Computed values

PBEsol gives the orthorhombic ordered Zr0.5Ti0.5Si2(0 1 0) surface in Amm2, No. 38 (3.6 Å film) a density of states within about 0.2 eV of the Fermi level of 0.994 states/eV per atom.
r²SCAN+rVV10 gives the orthorhombic Co2Fe2Mn(0 0 1) surface in Immm, No. 71 (18.4 Å film) a computed band gap of 0.00 eV.
SevenNet-l3i5 (machine-learned potential) gives monoclinic ordered LiTa0.5Nb0.5O3 in C2, No. 5 a volume of 12.7 Å³ per atom.
HSE06@PBE gives the monoclinic ordered Hf0.5Zr0.5O2(0 1 0) surface in Pc, No. 7 (10.1 Å film) an electron affinity of 3.01 eV.
PBEsol predicts that the orthorhombic Ga2InAs3(0 1 0) surface in Cmc2_1, No. 36 (3.5 Å film) has a surface energy of 0.47 J/m².
r²SCAN predicts that the tetragonal ordered Zn0.5Cd0.5O(1 1 0) surface in P4/mmm, No. 123 (9.0 Å film) has a surface energy of 0.58 J/m².
MACE-MPA-0 (machine-learned potential) predicts that the (11-20) surface of EuZn2P2 in P-3m1 (6.0 Å film) has a surface energy of 0.82 J/m².
When GeS0.5Se0.5 (alloy, Pnma) is measured, the ionisation energy is 5.6 eV (XPS). HSE06@PBE gives an ultrathin sheet of monoclinic ordered GeS0.5Se0.5 in P2_1/m, No. 11 (2 layers) an ionization energy of 4.94 eV.
As measured, PbO (Pbcm) has a volume of 19.08 Å³/atom (diffraction). r²SCAN+D3(BJ) predicts that beta-lead(II) oxide in Pbcm, No. 57 has a volume of 19.4 Å³ per atom.
r²SCAN gives monoclinic TiGe2O6 in C2/c, No. 15 a computed band gap of 3.68 eV.
PBE+D3(BJ) gives an ultrathin sheet of rhombohedral BiSbSe3 in R3m, No. 160 (1 layer) (remark: doubtful) an electron affinity of 4.90 eV.
PBE gives monoclinic ordered Sc0.8In0.2N in C2/m, No. 12 an electron effective mass of 0.41 electron masses.
PBE gives the trigonal W5HfN6(10-10) surface in P-31m, No. 162 (13.0 Å film) a surface energy of 2.32 J/m².
PBE predicts that the tetragonal ordered In0.75Ga0.25Te(1 0 0) surface in I-42m, No. 121 (8.3 Å film) (remark: doubtful: it includes the strain energy of another functional's geometry) has a surface energy of 0.12 J/m².
r²SCAN gives ZnCdHg2S3Se in Pmm2 a computed band gap of 0.58 eV.
PBEsol gives nitrogen-site carbon (next to 3 Ge) in rhombohedral Hf3Ge3N8 in R3, No. 146 (1 in 16) a net spin moment of the cell of 1 μB and a largest spin moment on one atom of 0.256 μB.
PBEsol predicts that orthorhombic Pd3Rb2Se4 in Fddd, No. 70 has a computed smallest direct gap of 0.964 eV.
r²SCAN+rVV10 gives the trigonal Nb2TaC3(10-10) surface in P-3m1, No. 164 (5.4 Å film) a work function of 4.08 eV.
PBE+D3(BJ) predicts that rhombohedral ordered In0.5Ga0.5Se in R3m, No. 160 (remark: without LO-TO splitting) has a highest zone-center phonon of 263 cm⁻¹.
PET-MAD-S 1.6 (machine-learned potential) predicts that the monoclinic ordered TiGe0.5Si1.5(1 0 0) surface in C2, No. 5 (4.2 Å film) has a surface energy of 1.46 J/m².
PBEsol+D3(BJ) gives magnesium-site silver (site 2 of 2) in trigonal ordered Mg2Ge0.5Sn0.5O4 in P3m1, No. 156 (1 in 8) a net spin moment of the cell of 1 μB and a largest spin moment on one atom of 0.445 μB.
SevenNet-0 (machine-learned potential) predicts that InTiF4 in P-43m has an elastic constant C11 of 14.83 GPa, an elastic constant C12 of 17.51 GPa and an elastic constant C44 of -13.83 GPa.
optB86b-vdW gives selenium-site phosphorus in trigonal ordered InTe0.5Se0.25S0.25 in P3m1, No. 156 (1 in 4) (remark: doubtful: the moment doesn't fit the electron count, so bands are partly filled on this k-mesh) a net spin moment of the cell of 0.560 μB and a largest spin moment on one atom of 0.046 μB.
r²SCAN+rVV10 predicts that an ultrathin sheet of β-magnesium chloride (1 layer) has an electron affinity of 1.64 eV.
HSE06 predicts that rhombohedral Bi4Te2Se in R-3m, No. 166 has a computed band gap of 0.17 eV.
PBE predicts that a neutral missing antimony atom in skutterudite Os4EuSb12 (34-atom cell) has a net spin moment of the cell of 13.34 μB and a largest spin moment on one atom of 6.811 μB.
PBE predicts that the monoclinic RhRuO4(0 0 1) surface in P2_1/c, No. 14 (7.7 Å film) has a density of states within about 0.2 eV of the Fermi level of 0.538 states/eV per atom.
PBE predicts that the orthorhombic Al4TaTi(0 1 0) surface in Amm2, No. 38 (3.9 Å film) has a density of states within about 0.2 eV of the Fermi level of 1.062 states/eV per atom.
PBE+D3(BJ) gives a sheet of SnSSe in P63mc (1 layer) a cleavage energy of 0.34 J/m².
MACE-MPA-0 (machine-learned potential) predicts that the (100) surface of GaAl2As3 in I-4m2 (6.1 Å film) has a surface energy of 0.63 J/m².
PBE gives the monoclinic LiPS3(1 1 0) surface in C2/m, No. 12 (11.3 Å film) a computed band gap of 2.07 eV.
PBE gives neutral hydrogen at an interstitial site in tetragonal ZnNiCaP2 in I-4m2, No. 119 (25-atom cell) a density of states within about 0.4 eV of the Fermi level of 0.345 states/eV per atom.